Compound, Symmetry, System, experiment, Functional, Cell volume per atom [Å³ per atom]
Ta3Nb3As3Sb2P, C2, -, -, r2SCAN+SOC, 18.5
AuSn2, "Pnnm, No. 58", +4.5% (010) biaxial strain, unstrained AuSn2 (Pbca): volume 23.88 Å³/atom (diffraction), rev-vdW-DF2, 26.3